Computed values

1. In2 Sr3 Zn1 (P4/mmm, #123): HSE06 calculated band gap 0.00 eV
2. 8H-silicon carbide: GFN1-xTB (tight binding) volume 11.3 Å³ per atom; vs expt.: volume = 10.34 Å³/atom (8-layer polytype, diffraction)
3. Al1 Ba1 Cd1 Pt2 (I-4m2, #119): PBEsol (remark: doubtful: it relaxed to a cell whose proportions differ from the given one's by over 8%) volume 21.9 Å³ per atom
4. Be1 Cd1 Hg1 S3 (Cm, #8): PBEsol hole mass (harmonic mean over directions) 0.337 m_e, shear modulus (Hill average) 25.62 GPa, Young's modulus (Hill average) 68.43 GPa, Poisson's ratio (Hill average) 0.336, longitudinal speed of sound in a polycrystal 4.306 km/s
5. MgGeO3 (magnesium metagermanate) (R32, #155): rigid-ion Morse (force field) shear modulus (Hill average) 96.65 GPa, Young's modulus (Hill average) 249.2 GPa, elastic constant C11 326.8 GPa, elastic constant C12 139.2 GPa, elastic constant C13 110.9 GPa, elastic constant C33 401.6 GPa
6. Al3 Ca1 Fe2 (P4/mmm, #123), shear strain of +2.25% between the [110] and [001] directions: PBEsol (remark: doubtful: it relaxed to a cell whose proportions differ from the given one's by over 8%) magnetic moment 0.18 μB per atom
7. Fr1 In1 O2 (I-42d, #122), under uniaxial strain of +1% in the [100] direction: LDA calculated smallest direct gap 1.575 eV
8. Mg4 S2 Se1 Te1 (I-42m, #121): PBEsol volume 25.8 Å³ per atom
9. Mo5 Sc1 (Cmmm, #65): HSE06 density of states within about 0.2 eV of the Fermi level 0.433 states/eV per atom, shear modulus (Hill average) 105.9 GPa, Young's modulus (Hill average) 274.3 GPa, Poisson's ratio (Hill average) 0.295, longitudinal speed of sound in a polycrystal 6.340 km/s, transverse speed of sound in a polycrystal 3.417 km/s
10. MoWPt10 (C2/m): PBEsol volume 15.0 Å³ per atom
11. Al3 S1 Se1 (P2/m, #10): r²SCAN density 3.117 g/cm³, mean distance to the nearest neighbour 2.496 Å, lattice constant a 6.132 Å, lattice constant b 3.462 Å, lattice constant c 9.637 Å, β of the conventional cell 90.55 °
12. Ag1 Hf1 Ru1 Y1 (P4mm, #99): PBEsol density of states within about 0.2 eV of the Fermi level 0.702 states/eV per atom, mean Fermi velocity 4.078 10⁵ m/s, shear modulus (Hill average) 44.27 GPa, Young's modulus (Hill average) 118.0 GPa, elastic constant C11 194.8 GPa, elastic constant C12 79.89 GPa
13. Pb1 S2 Se2 Si1 (C2, #5): HSE06 calculated band gap 1.31 eV
14. Ga1 In3 S2 Se2 (R3m, #160), uniaxial ε_[11-20] = +3%, ε_⊥ = 0: PET-OMat-S+D3(BJ) (machine-learned potential) energy relative to the unstrained cell 5.272 meV/atom, uniaxial stress, positive in tension 2.076 GPa
15. Hf1 Ni2 Si2 (I4/mmm, #139): PBEsol phonon-limited resistivity at 300 K 12.1 μΩ cm
16. VBiO5 (C2/c), +0.75% biaxial strain in the (001) plane: HSE06 calculated band gap 2.19 eV
17. Cd2 Mg1 O4 Zn1 (Amm2, #38): SG4 electron effective mass 0.10 electron masses
18. MgPb4Se4S (Immm): HSE06 (remark: doubtful: it includes the strain energy of another functional's geometry) energy of mixing from MgPb4S5 and MgPb4Se5 in the Immm structure 1.696 meV/atom
19. Al1 Mo1 Ni1 (P-6m2, #187): SevenNet-0 (machine-learned potential) lowest optical phonon at the zone centre (negative if imaginary) 18.03 cm⁻¹
20. Cu3 S4 Sb1 (P-43m, #215): PBEsol bulk modulus 82 GPa
21. BeP (C2/m): PBEsol density of states within about 0.2 eV of the Fermi level 0.146 states/eV per atom
22. B2 Ni1 Re1 (Amm2, #38): TM volume 9.0 Å³ per atom
23. O2 Sc6 Si1 Sn1 (Fm-3m, #225): MACE-MPA-0 (machine-learned potential) bulk modulus 97 GPa
24. CuSnBiTe (R3m): PET-MAD-S 1.6 (machine-learned potential) bulk modulus 41 GPa
25. B2 C1 Se1 (I-42d, #122), under 5 GPa pressure: PBEsol lowest optical phonon at the zone centre (negative if imaginary) 243.2 cm⁻¹
26. BaTa2O6 (barium metatantalate) (C2/m, #12): PBEsol lowest optical phonon at the zone centre (negative if imaginary) 79.25 cm⁻¹, mean electronic relative permittivity 3.951, mean lattice thermal conductivity at 300 K 4.493 W/(m K), mean lattice thermal conductivity at 300 K with a single isotope of each element 4.500 W/(m K), long-wavelength refractive index (mean over directions) 1.988
27. B1 Ga3 N1 Sb3 (Amm2, #38): vdW-DF2 (remark: without LO-TO splitting) highest zone-center phonon 538 cm⁻¹
28. ceria (CeO2) (Fm-3m, #225), -1.6% equibiaxial strain in (001): PBEsol (remark: without LO-TO splitting) highest zone-center phonon 464 cm⁻¹; vs expt.: unstrained CeO2 (fluorite, Fm-3m): highest zone-centre phonon = 465 cm⁻¹
29. Al1 Cu2 Pt2 (I4/mmm, #139): PBEsol calculated band gap 0.00 eV
30. Ag2 Ba1 S4 Sn1 (I222, #23), under uniaxial strain of -3.6% in the [010] direction: MACE-MPA-0 (machine-learned potential) lowest optical phonon at the zone centre (negative if imaginary) 42.53 cm⁻¹
31. Cd5SSeTe3 (R3m), -0.8% uniaxial strain along [0001]: r²SCAN (remark: without LO-TO splitting) highest zone-center phonon 272 cm⁻¹
32. Cu2 Se5 Sr2 Ti1 (C2/m, #12): PBEsol volume 21.9 Å³ per atom